{"compound": "rhombohedral lithium scandium niobium oxide (LiSc2NbO6)", "space_group": "R3", "system": "+1.5% biaxial strain in the (0001) plane", "method": "HSE06 hybrid DFT", "calculated band gap [eV]": 5.51}
{"compound": "monoclinic BaAg2SiTeS2Se", "space_group": "Cm", "method": "HLE16", "calculated band gap [eV]": 2.07}
{"compound": "D022 VPd3", "space_group": "I4/mmm", "system": "+3% shear strain between [100] and [001]", "method": "PBEsol+DMFT", "calculated band gap [eV]": 0.00}
{"compound": "3R-AgAlO2", "system": "+1% biaxial strain in the (0001) plane", "method": "DD-RSH-CAM", "calculated band gap [eV]": 3.43, "experiment": "unstrained AgAlO2 (3-layer polytype, R-3m): band gap = 3.2 eV (powder, diffuse reflectance)"}
{"compound": "tetragonal CaPd2Au4 intermetallic", "space_group": "I4/mmm", "method": "HSE06 hybrid DFT", "calculated band gap [eV]": 0.00}
{"compound": "trigonal Ba3SSe2", "space_group": "P-3m1", "method": "GW (G0W0 from HSE06)", "calculated band gap [eV]": 3.68}
{"compound": "cubic Ba2LaSbO6", "space_group": "Fm-3m", "method": "DSH", "calculated band gap [eV]": 7.12}
{"compound": "CdHgSeTe", "space_group": "R3m", "system": "+3% biaxial strain in the (0001) plane, other dimensions held", "method": "HSE06 hybrid DFT", "calculated band gap [eV]": 0.18}
{"compound": "tetragonal TaPd2Al intermetallic", "space_group": "P4/mmm", "system": "+1% biaxial strain in the (001) plane", "method": "DFT-LDA", "calculated band gap [eV]": 0.00}
{"compound": "monoclinic silver bismuth fluoride (Ag5BiF8)", "space_group": "C2/m", "method": "r2SCAN+SOC", "calculated band gap [eV]": 1.85}
{"compound": "monoclinic La2AgIn3 intermetallic", "space_group": "Cm", "method": "AM05", "calculated band gap [eV]": 0.00}
{"compound": "monoclinic Ag2InAlS2Se2", "space_group": "C2", "method": "r2SCANh", "calculated band gap [eV]": 2.00}
{"compound": "rhombohedral ordered In0.8Ga0.2N", "space_group": "R-3m", "system": "on the lattice of Sc4GaN5", "method": "CAM-B3LYP", "calculated band gap [eV]": 4.97, "experiment": "In0.8Ga0.2N (alloy, P63mc): band gap = 0.98 eV (film, 10 K, photoluminescence)"}
{"compound": "tetragonal gold copper gallium selenide (AuCuGa2Se4)", "space_group": "I-4", "system": "on the lattice of AuCuIn2Se4", "method": "PBEsol+D3(BJ)", "calculated band gap [eV]": 0.00}
{"compound": "orthorhombic calcium tin telluride (Ca2SnTe3)", "space_group": "Immm", "system": "-1% uniaxial strain along [010]", "method": "HSE06 hybrid DFT", "calculated band gap [eV]": 1.54}
{"compound": "monoclinic Cu2ZnI3Cl", "space_group": "Cm", "method": "HSE06 hybrid DFT", "calculated band gap [eV]": 2.78}